Simulation summary

Within r2SCAN+U+rVV10, NiMn12Cl21F5 in P1, No. 1 is found to have a largest site-resolved magnetic moment of 4.48 μ_B, a saturation magnetisation μ_0M_s of 0.81 T and an energy of the lowest non-ferromagnetic order relative to the ferromagnetic state of -10 meV per magnetic atom.

Within r²SCAN, SrCoRh2Pd2 in Cmmm is found to have a largest site-resolved magnetic moment of 2.31 μ_B, a saturation magnetisation μ_0M_s of 0.40 T, a magnitude of the spin polarisation P at the Fermi energy of 29 % and an energy of the lowest non-ferromagnetic order relative to the ferromagnetic state of 38.2 meV per magnetic atom.

Mn2Cu2AsP in C222 was studied in r²SCAN, where its largest site-resolved magnetic moment equals 3.78 μ_B, its saturation magnetisation μ_0M_s equals 0.00 T and its energy of the lowest non-ferromagnetic order relative to the ferromagnetic state equals -328 meV per magnetic atom.

Within r²SCAN, Rb2TlCuF6 in Fm-3m, No. 225 is found to have a largest site-resolved magnetic moment of 1.03 μ_B, a saturation magnetisation μ_0M_s of 0.00 T and an energy of the lowest non-ferromagnetic order relative to the ferromagnetic state of -93 meV per magnetic atom.

Within GGA-PBE, URu2In in Pa-3 is found to have a largest site-resolved magnetic moment of 0.57 μ_B, a saturation magnetisation μ_0M_s of 0.10 T, a magnitude of the spin polarisation P at the Fermi energy of 50 % and an energy of the lowest non-ferromagnetic order relative to the ferromagnetic state of 11 meV per magnetic atom.

Within r²SCAN, ZrMnAl2 in P4/mmm, No. 123 is found to have a largest site-resolved magnetic moment of 3.31 μ_B, a saturation magnetisation μ_0M_s of 0.00 T, a magnitude of the spin polarisation P at the Fermi energy of 0.0 % and an energy of the lowest non-ferromagnetic order relative to the ferromagnetic state of -3 meV per magnetic atom.

RbV2O4 in I4/mmm, No. 139 was studied in r²SCAN, where its largest site-resolved magnetic moment equals 1.00 μ_B, its saturation magnetisation μ_0M_s equals 0.00 T, its magnitude of the spin polarisation P at the Fermi energy equals 0.0 % and its energy of the lowest non-ferromagnetic order relative to the ferromagnetic state equals -9 meV per magnetic atom.

LiMgFeF6 in Cmmm, No. 65 was studied in r2SCAN+U, where its largest site-resolved magnetic moment equals 4.07 μ_B, its saturation magnetisation μ_0M_s equals 0.00 T and its energy of the lowest non-ferromagnetic order relative to the ferromagnetic state equals -5 meV per magnetic atom.

Within r²SCAN, VMnP2 in Pmn2_1, No. 31 is found to have a largest site-resolved magnetic moment of 3.27 μ_B, a saturation magnetisation μ_0M_s of 0.00 T, a magnitude of the spin polarisation P at the Fermi energy of 0.0 % and an energy of the lowest non-ferromagnetic order relative to the ferromagnetic state of -25 meV per magnetic atom.

Within r²SCAN, YbCoC2 in Amm2, No. 38 is found to have a largest site-resolved magnetic moment of 0.50 μ_B, a saturation magnetisation μ_0M_s of 0.23 T, a magnitude of the spin polarisation P at the Fermi energy of 39 % and an energy of the lowest non-ferromagnetic order relative to the ferromagnetic state of 6 meV per magnetic atom.

Within r²SCAN, ZnCr2Se4 in Fd-3m is found to have a largest site-resolved magnetic moment of 2.92 μ_B, a saturation magnetisation μ_0M_s of 0.48 T and an energy of the lowest non-ferromagnetic order relative to the ferromagnetic state of 9 meV per magnetic atom. As measured, it has an ordered moment of 3 μB (for Cr, 4.2 K) and a saturation moment per atom of 0.8571 μB (spinel, 2 K, magnetisation).

Within r²SCAN, Mn2Fe2Ge in Cmcm is found to have a largest site-resolved magnetic moment of 3.18 μ_B, a saturation magnetisation μ_0M_s of 0.00 T and a magnitude of the spin polarisation P at the Fermi energy of 0.0 %.

Within r²SCAN, Mg2VO3 in Cm (remark: the magnetic order is undecided) is found to have a largest site-resolved magnetic moment of 2.15 μ_B, a saturation magnetisation μ_0M_s of 0.20 T and an energy of the lowest non-ferromagnetic order relative to the ferromagnetic state of -259 meV per magnetic atom.

CsCuF4 in P4/mbm, No. 127 was studied in r²SCAN, where its largest site-resolved magnetic moment equals 1.06 μ_B, its saturation magnetisation μ_0M_s equals 0.00 T and its energy of the lowest non-ferromagnetic order relative to the ferromagnetic state equals -268.9 meV per magnetic atom.

MnI2·2H2O in I-4m2 was studied in r2SCAN+rVV10, where its largest site-resolved magnetic moment equals 4.05 μ_B, its saturation magnetisation μ_0M_s equals 0.00 T and its energy of the lowest non-ferromagnetic order relative to the ferromagnetic state equals -57 meV per magnetic atom.

Ba4Cu3MnO8 in P4_2/mmc, No. 131 was studied in r2SCAN+U, where its largest site-resolved magnetic moment equals 3.52 μ_B, its saturation magnetisation μ_0M_s equals 0.00 T and its energy of the lowest non-ferromagnetic order relative to the ferromagnetic state equals -4 meV per magnetic atom.